Computed values

When La4InTe2Se in P2/m is calculated with r2SCAN+rVV10, the bulk modulus is 57 GPa.
When monoclinic C14H13NO in Pc is calculated with r2SCAN+rVV10, the mean Bader basin volume (C) is 10.6 Å³, the mean Bader basin volume (H) is 5.6 Å³, the mean Bader basin volume (O) is 16.6 Å³ and the mean Bader basin volume (N) is 15.3 Å³.
When rhombohedral CuAuO2 in R-3m is calculated with r2SCAN (remark: metallic, and in good metals electrons carry most of the heat), the bulk over shear modulus is 3.31, the longitudinal sound speed is 4.82 km/s, the transverse sound speed is 2.24 km/s, the mean sound speed is 2.52 km/s, the Debye temperature is 330 K and the minimum lattice thermal conductivity is 1.0 W/(m K).
When Ti5Ta2Mo5 in C2/m is calculated with r2SCAN, the colour CIELAB (L*) is 81, the colour CIELAB (a*) is 1, the colour CIELAB (b*) is 2 and the colour CIELAB (C*) is 3.
We ran r2SCAN on orthorhombic Ti3Ir in Immm and found that its absorption of a small sphere in water (400 to 700 nm) is 13 μm²/μm³ and its absorption of a small sphere in water (700 to 1350 nm) is 3.5 μm²/μm³.
When orthorhombic Ho2CrS4 in Pca2_1 is calculated with r2SCAN shifted to the HSE06 gap (remark: 4f levels left out), the computed onset above band gap is 0.30 eV, the onset of direct absorption at 10 per μm is 1.82 eV, the direct absorption at 589 nm is 22 per μm and the efficiency of an ideal solar cell 0.5 μm thick by direct absorption is 25.7 %.
When Cu2AgAu6 in C2/m is calculated with r2SCAN, the elastic constant (C44) is 41.7 GPa, the elastic constant (C55) is 23.7 GPa, the elastic constant (C66) is 39.1 GPa, the elastic constant (C15) is 7.1 GPa, the elastic constant (C25) is 5.3 GPa and the elastic constant (C35) is -9.3 GPa.
When Ti9In3O2 in C2 is calculated with r2SCAN, the log moment slope with log volume is 5.06 and the hydrostatic bulk modulus is 128 GPa.
When Sc3MgCo2 in P4/mmm is calculated with r2SCAN with spin–orbit coupling, the orbital moments (spins along c, Co) is 0.041 μB and the orbital moments (spins along a, Co) is 0.042 μB.
When CaZnGa6 in P4/mmm is calculated with r2SCAN, the states at the Fermi level per eV per atom of its element (Ca 3d) is 0.17, the states at the Fermi level per eV per atom of its element (Zn 3d) is 0.008, the states at the Fermi level per eV per atom of its element (Ga 4s) is 0.055 and the states at the Fermi level per eV per atom of its element (Ga 4p) is 0.19.
When tetragonal ZrAgZn2 in P4/mmm is calculated with r2SCAN, the shear modulus is 35.2 GPa, the Young's modulus is 95.3 GPa, the Poisson ratio is 0.35, the density is 8.10 g/cm³, the hydrostatic bulk modulus is 108 GPa and the universal anisotropy index is 4.6.
We ran r2SCAN on cubic Ti4Zn2O in Fd-3m (remark: metallic, and in good metals electrons carry most of the heat) and found that its bulk over shear modulus is 2.09, its longitudinal sound speed is 6.51 km/s, its transverse sound speed is 3.52 km/s, its mean sound speed is 3.93 km/s, its Debye temperature is 488 K and its minimum lattice thermal conductivity is 1.3 W/(m K).
We ran r2SCAN+rVV10 on cubic Na6SnCl8 in Fm-3m and found that its electron density of states mass is 2.4 m_e, its effective density of conduction states at 300 K is 9.4e+19 per cm³, its distance to the next conduction band is 0.33 eV, its hole mass is 2.8 m_e, its hole density of states mass is 9.6 m_e and its effective density of valence states at 300 K is 7.5e+20 per cm³.
When Li2PtF6 in P42/mnm is calculated with r2SCAN, the mean Bader charge (Li) is 0.92 e, the mean Bader charge (Pt) is 2.04 e and the mean Bader charge (F) is -0.65 e.
We ran r2SCAN+rVV10 on triclinic TaSe2 in P-1 and found that its magnetisation is 0.011 T and its spin polarisation at Fermi level is 29 %.
When K3Sc2NpS6 in C2/m is calculated with r2SCAN, the field gradient Vzz (Sc) is 0.50 ×10²¹ V/m², the field gradient's asymmetry (Sc) is 0.39, the quadrupole coupling size (Sc) is 2.64 MHz and the highest NQR line (Sc) is 0.556 MHz.
We ran r2SCAN on La2MgPd3Ge4 in P-4m2 and found that its permittivity at 633 nm (ε1) is -0.25 and its permittivity at 633 nm (ε2) is 14.
We ran r2SCAN on orthorhombic Zr3NiPt2ZnAl2 in Amm2 and found that its bulk modulus is 159 GPa.
When cubic Ca3Cu4Ga4 in I-43m is calculated with r2SCAN, the reflectance (450 nm) is 56 %, the reflectance (550 nm) is 60 %, the reflectance (633 nm) is 59 % and the reflectance (650 nm) is 60 %.
When orthorhombic Sb2Te in Cmcm is calculated with r2SCAN+rVV10, the shear modulus is 12.8 GPa, the Young's modulus is 35.6 GPa, the Poisson ratio is 0.39, the density is 6.79 g/cm³, the hydrostatic bulk modulus is 56.1 GPa and the universal anisotropy index is 3.6.
We ran r2SCAN with spin–orbit coupling on monoclinic Lu(NO3)(OH)2 in P2_1 and found that its valence spin splitting is 7 meV and its conduction spin splitting is 1 meV.
We ran r2SCAN on TiIr2Pd in P4/mmm and found that its bulk modulus is 279 GPa.
We ran r2SCAN on tetragonal CrNi6Ir in I4/mmm and found that its states at the Fermi level per eV per atom of its element (Cr 3d) is 1.06, its states at the Fermi level per eV per atom of its element (Ni 3d) is 1.32 and its states at the Fermi level per eV per atom of its element (Ir 5d) is 0.67.
We ran r2SCAN shifted to the HSE06 gap on orthorhombic TlSmMo2O8 in Pbcn and found that its refractive index at long wavelengths is 2.06, its electronic permittivity is 4.23, its refractive index at 589 nm is 2.12, its birefringence at long wavelengths is 0.046, its birefringence at 589 nm is 0.052 and its Abbe number is 24.
When triclinic Mg3In2Sn6 in P-1 is calculated with r2SCAN, the states at Fermi level with spin-orbit coupling is 0.43 per eV per atom.
When monoclinic Ru2Ir3 in P2_1/m is calculated with r2SCAN, the electrons per atom (filled shells, Ru 4d) is 7.2, the band centre from the Fermi level (filled shells, Ru 4d) is -3.52 eV, the electrons per atom (filled shells, Ir 5d) is 7.8 and the band centre from the Fermi level (filled shells, Ir 5d) is -4.16 eV.
When C16H28Cl2Pt in P-1 is calculated with r2SCAN+rVV10, the nearest neighbours (C–H) is 1.09 Å, the nearest neighbours (Pt–C) is 2.24 Å and the nearest neighbours (Pt–Cl) is 2.32 Å.
We ran HSE06 on hexagonal BaTiS3 in P6_3/mmc and found that its computed band gap is 0.14 eV. When it is measured, the band gap is 0.27 eV (lowest infrared absorption edge).
When orthorhombic Sc5MgNi6 in Immm is calculated with r2SCAN, the resistivity times mean free path along worst axis is 12.0 ×10⁻¹⁶ Ω m².
When hexagonal YZnIn in P-6m2 is calculated with r2SCAN, the mean interband ε2 from 800 to 2500 nm is 20.
When Cs2GaAcI6 in C2/m is calculated with r2SCAN+rVV10, the mean Bader charge (Cs) is 0.85 e, the mean Bader charge (Ga) is 0.58 e, the mean Bader charge (Ac) is 2.02 e and the mean Bader charge (I) is -0.72 e.
We ran r2SCAN on orthorhombic NbFeGe in Amm2 and found that its log moment slope with log volume is 1.43 and its hydrostatic bulk modulus is 173 GPa.